First-principles data

Hf₂PdNiSi₄ (No. 6)
functional: SCAN+rVV10
DOS near E_F (about ±0.2 eV): 0.479 states/eV per atom

Pt₂PdNi₃ (No. 10), on the lattice of Co2PdNi3
functional: GGA-PBEsol
computed bandgap energy: 0.0 eV

Fe₂PdPtTe₈ (No. 12), +2% biaxial strain in the (001) plane
functional: GGA-PBEsol
volume per atom: 24 Å3/atom

MoSbF₆ (No. 147)
functional: GGA-PBEsol
remark: not the ground state
largest local magnetic moment (spin contribution): 2.481 μB

InSc₄N₅ (No. 87), +1.5% biaxial strain in the (001) plane, other dimensions held
functional: r²SCAN
computed direct band gap: 1.897 eV

L10 PtMn, +3% biaxial strain in the (100) plane
functional: HSE03
net spin moment: 0.0 μ_B/atom

MgTi₃Co₄ (No. 166)
functional: PBEsol+DMFT
largest paramagnetic-state d-shell local moment at long times: 0.430 μB
maximum instantaneous local moment of a d shell: 1.628 μB
quasiparticle mass enhancement 1/Z: 1.643

Ba₄Nb₂O₉ (No. 176)
functional: HSE
computed bandgap energy: 5.2 eV

RbNaZnTe2 (C2/c)
functional: GGA-PBEsol
m_h* (harmonic average over directions): 0.732 m₀

hexagonal WO₃ (No. 191)
functional: DD-PBE0
computed bandgap energy: 1.5 eV
lab value: WO3 (P6/mmm): band gap 2.81 eV (nanostructure, UV-vis diffuse reflectance)

Al₂SSeTe (No. 1)
functional: HSE
computed bandgap energy: 2.1 eV

Sn₃Si₆C (No. 44)
functional: optB86b-vdW
DOS near E_F (about ±0.2 eV): 0.126 states/eV per atom

LiZn₂GaS₄ (No. 121)
functional: SCAN+rVV10
remark: doubtful: it includes the strain energy of another functional's geometry
E_form: -1.1 eV atom⁻¹

Cu8SiGe3S12 (P1)
functional: GGA-PBEsol
m_h* (harmonic average over directions): 0.358 m₀

Cu₂CdTiSe₄ (No. 25)
functional: PET-MAD-S 1.6 (machine-learned potential)
relative energy E_rel (reference: I4̄2m ordering): 33.20 meV/atom

Ir2Co5 (R-3m), +0.75% biaxial strain in the (0001) plane
functional: r²SCAN
DOS near E_F (about ±0.2 eV): 0.959 states/eV per atom
spin polarisation of the electronic states near the Fermi level: -64.84 %
largest local magnetic moment (spin contribution): 1.982 μB